Within r2SCAN meta-GGA, Fe2InY2 (Cmmm, No. 65) (+1.6% biaxial strain in (010), no Poisson relaxation) is found to have a density of electronic states g(E) within roughly 0.2 eV on either side of the Fermi level of 0.807 states/eV per atom, an energy difference ΔE with respect to the unstrained lattice of 6.495 meV/atom and an average of the two in-plane principal stresses (tension taken as positive) of 3.043 GPa. CoNi3Ti4 (Cm, No. 8) (Cm ordering, 25% unlike pairs) was studied in PET-OMat-S (machine-learned potential), where its mean atomic volume equals 14 A^3/atom. Within r2SCAN meta-GGA, CrCuTe2 (R-3m, No. 166) (2 GPa) is found to have a net magnetic moment μ of 0.8 μB/atom. Ga2PSb (P3m1, No. 156) was studied in DFT (PBEsol), where its a-axis lattice constant equals 4.072 Å, its c lattice constant equals 26.91 Å, its density ρ equals 5.021 g/cm³ and its mean NN distance equals 2.444 Å. Ba2Ge3H3In3Sr (R3, No. 146) (at the lattice parameters of Ba2SrIn3Sn3H3) was studied in HSE06 hybrid DFT, where its theoretical minimum direct energy gap equals 0.378 eV and its median energy of optical transitions equals 2.439 eV. Ba2LiAg3In4 (P-4m2) was studied in PET-OMat-S (machine-learned potential), where its mean atomic volume equals 28 A^3/atom. Cd4PbSe5 (Imm2, No. 44) was studied in mTASK, where its theoretical minimum direct energy gap equals 2.736 eV. Within GW (G0W0@r²SCAN), Ge4Se3Te (Pm) (-0.8% uniaxial strain along [010]) is found to have a theoretical minimum direct energy gap of 1.280 eV. silicon tetrafluoride (SiF4) (I-43m, No. 217) was studied in rVV10, where its ν (Hill average) equals 0.302. orthorhombic germanium monosulfide was studied in r²SCAN+rVV10, where its a-axis lattice constant equals 10.59 Å, its unit cell dimension b equals 3.602 Å, its c lattice constant equals 4.418 Å, its density ρ equals 4.128 g/cm³, its mean NN distance equals 2.422 Å and its minimum distance from S to its nearest neighbors equals 2.422 Å. As measured, it has a = 10.47, b = 3.64, c = 4.3 Å (295 K, on the paper's own axes) and a density of 4.2 g/cm³ (orthorhombic, B16 type). Within SevenNet-0 (machine-learned potential), SiGe3N4O2 (P1) (remark: without LO-TO splitting) is found to have a highest Γ-point phonon frequency of 925 cm-1. Co2Fe3Ni7 (C2, No. 5) (under biaxial strain of +2% in the (001) plane) was studied in DFT (PBEsol), where its mean atomic volume equals 11 A^3/atom. Within HSE06 hybrid DFT, BiLiO6Sc2 (R3, No. 146) (under biaxial strain of -1.5% in the (0001) plane) (remark: doubtful) is found to have a hole eff. mass (directional harmonic avg.) of 1.810 mₑ. Within r2SCAN meta-GGA, C3CrTa3W2 (P3m1, No. 156) (at the lattice parameters of Ta3NbW2C3) is found to have a C33 of 386.6 GPa, a C44 of 103.6 GPa, a ν (Hill average) of 0.255, a polycrystalline longitudinal sound velocity of 5.304 km/s, a transverse wave speed cT in a polycrystalline solid of 3.040 km/s and a Debye temperature ΘD from the average sound velocity of 423.7 K. Within r2SCAN meta-GGA, Co2YZr (P4/mmm, No. 123) (remark: without LO-TO splitting) is found to have a highest Γ-point phonon frequency of 226 cm-1. Within HSE06+D3(BJ), Ga2STe2 (C2/m, No. 12) (sheared by +1.2% between the [001] and [010] axes) is found to have a theoretical minimum direct energy gap of 1.646 eV. Within PET-OMat-S (machine-learned potential), HgPbSSe (P3m1, No. 156) is found to have a mean atomic volume of 33 A^3/atom. Al2GaNi3Zr3 (Amm2, No. 38) was studied in MACE-MPA-0 (machine-learned potential), where its formation energy equals -0.7 eV/atom. NbRe2S3Se3 (P3m1, No. 156) was studied in DFT-LDA, where its density of electronic states g(E) within roughly 0.2 eV on either side of the Fermi level equals 0.853 states/eV per atom. Within r²SCAN+SOC, Au8Ag3 (C2/m) (+3% biaxial strain in the (001) plane, other dimensions held) is found to have a density of electronic states g(E) within roughly 0.4 eV on either side of the Fermi level of 0.271 states/eV per atom. BaO6SrZr2 (Amm2, No. 38) (under biaxial strain of -1% in the (100) plane) was studied in DFT (PBEsol), where its a-axis lattice constant equals 8.351 Å, its unit cell dimension b equals 5.819 Å, its c lattice constant equals 5.835 Å, its density ρ equals 5.896 g/cm³, its mean NN distance equals 2.210 Å and its minimum distance from Ba to its nearest neighbors equals 2.885 Å. GeO4W (P-42_1m, No. 113) was studied in MACE-MPA-0 (machine-learned potential), where its compression modulus equals 181 GPa. SnTi3 (Cmcm, No. 63) (8 GPa) was studied in r2SCAN meta-GGA, where its distance from tin to the furthest atom in its first coordination sphere equals 2.996 Å and its relative change in volume ΔV/V0 equals -5.569 %. Within SevenNet-l3i5 (machine-learned potential), BeMg3Se2Te2 (Pmm2) is found to have a formation energy of -0.9 eV/atom.